Computed values

Within DFT-PBE, a neutral N vacancy (site 4 of 4) in Zn₂SnGeN₄ [No. 7] (32-atom supercell, referenced to the pure elements) is found to have a formation energy of 1.9 eV.
Within DFT (LDA), a sheet of alpha-GeSe [Pnma] (3 layers) is found to have an electron affinity of 3.8 eV. In the lab, GeSe (Pnma) shows an electron affinity of 4.27 eV (ionisation energy less the band gap).
SnGe₃Si₂N₈ [No. 6] was studied in LAK, where its calculated widest gap near the Fermi level equals 2.981 eV and its calculated gap between filled and empty levels equals 2.981 eV.
Within rev-vdW-DF2, the (110) surface of diamond cubic Si [Fd-3m] (7.7 Å film, hydrogen-capped) is found to have a calculated smallest direct gap of 1.226 eV. In the lab, bulk Si (Fd-3m) shows a smallest direct gap of 3.4 eV (298 K, at Γ).
Within DFT-PBEsol, the (111) surface of L12 Fe3Ni [Pm-3m] (8.0 Å film) is found to have a surface energy of 2.6 J/m2.
Within optB86b-vdW, the (112̄0) BeZnO₂ surface [No. 156] (5.9 Å slab) is found to have an ionization potential of 6.3 eV.
Within PET-MAD-S 1.6 (machine-learned potential), PtAgCu2 [Pmm2] is found to have a volume of 14 Å³/atom.
Within DFT-PBEsol, ordered K₀.₂₅Rb₀.₇₅Bi₂ [No. 115] is found to have a formation energy of -0.3 eV/atom.
Within SevenNet-0 (machine-learned potential), a neutral C vacancy (site 1 of 2) in ordered Si₂.₅Ge₀.₅C₂ [No. 8] (30-atom supercell, referenced to the pure elements) is found to have a formation energy of 1.6 eV.
Sn on the Ti site in Ba₂ZrTiO₆ [No. 99] (1-in-4 replacement) was studied in DFT-PBEsol, where its lattice constant a equals 5.786 Å, its lattice constant c equals 4.155 Å, its mean distance from the doped site to its 5 nearest neighbours equals 2.064 Å and its change in volume per atom equals 0.735 %.
A neutral Sn interstitial in SnC [No. 186] (36 atoms per supercell) was studied in HSE06@PBE, where its calculated widest gap near the Fermi level equals 0.986 eV and its calculated gap between filled and empty levels equals 0.986 eV.
Within GFN1-xTB (tight binding), F on the O site in TiO [No. 221] (1-in-12 replacement) is found to have a density of states within about 0.4 eV of the Fermi level of 1.484 states/eV per atom.
Within DFT (LDA), a neutral Sc vacancy (site 1 of 2) in YSc₄N₅ [No. 12] (30 atoms per supercell) is found to have a largest spin moment on one atom of 0.136 μB.
A neutral B interstitial in HfZrCN [No. 123] (32-atom supercell, referenced to the pure elements) was studied in DFT-PBE (remark: doubtful: it includes the strain energy of another functional's geometry), where its formation energy equals 4.7 eV.
Fe₂CoPd [No. 63] was studied in EAM (force field), where its lowest optical phonon at the zone centre (negative if imaginary) equals 79.99 cm⁻¹.
CdIn₂SeS₃ [No. 1] was studied in DFT-r2SCAN, where its electron effective mass equals 0.20 m_e.